1. Ba3FeTiN4 (C2/c), compare: mixture: PBEsol volume in PBEsol 18.88 Å³ per atom, formation energy in PBEsol -0.986 eV per atom, largest moment on an atom in PBEsol 1.65 μB
2. BaMg2P2 (I4/mmm), compare: structure: PBEsol volume in PBEsol 23.28 Å³ per atom, formation energy in PBEsol -0.928 eV per atom
3. Cs2KLi2I5 (Pnma), compare: mixture: PBEsol volume in PBEsol 40.13 Å³ per atom, formation energy in PBEsol -1.377 eV per atom
4. TiV3Co2AlB12 (Imm2), compare: mixture: PBEsol volume in PBEsol 7.83 Å³ per atom, formation energy in PBEsol -0.656 eV per atom
5. Zr4IrSi4 (C2/m), compare: mixture: PBEsol volume in PBEsol 16.82 Å³ per atom, formation energy in PBEsol -1.071 eV per atom
6. Co8Pd (I4/mmm), compare: mixture: PBEsol volume in PBEsol 10.97 Å³ per atom, formation energy in PBEsol 0.048 eV per atom, largest moment on an atom in PBEsol 1.72 μB
7. Cr2CoGa (P-3m1), compare: mixture: PBEsol volume in PBEsol 11.64 Å³ per atom, formation energy in PBEsol -0.088 eV per atom, largest moment on an atom in PBEsol 2.13 μB
8. rock-salt niobium monocarbide (Fm-3m), compare: mixture: PBEsol volume in PBEsol 11.01 Å³ per atom, formation energy in PBEsol -0.619 eV per atom; vs expt.: volume = 11.16 Å³/atom (diffraction), formation enthalpy = -134.9 kJ/mol, or -0.6991 eV/atom (298 K)
9. iron(II) thiocyanate (C2/m), compare: mixture: PBEsol volume in PBEsol 14.54 Å³ per atom, formation energy in PBEsol 0.133 eV per atom
10. barium selenide (Pm-3m), compare: structure: PBEsol volume in PBEsol 29.93 Å³ per atom, formation energy in PBEsol -1.927 eV per atom; vs expt.: BaSe (Fm-3m): volume = 35.94 Å³/atom (diffraction), formation enthalpy = -89 kcal/mol (298.15 K)
11. Ti2NiB2 (Cmmm), compare: mixture: PBEsol volume in PBEsol 10.29 Å³ per atom, formation energy in PBEsol -0.817 eV per atom, largest moment on an atom in PBEsol 0.00 μB
12. CeCoB4 (Pbam), compare: structure: PBEsol volume in PBEsol 9.66 Å³ per atom, formation energy in PBEsol -0.567 eV per atom, largest moment on an atom in PBEsol 0.00 μB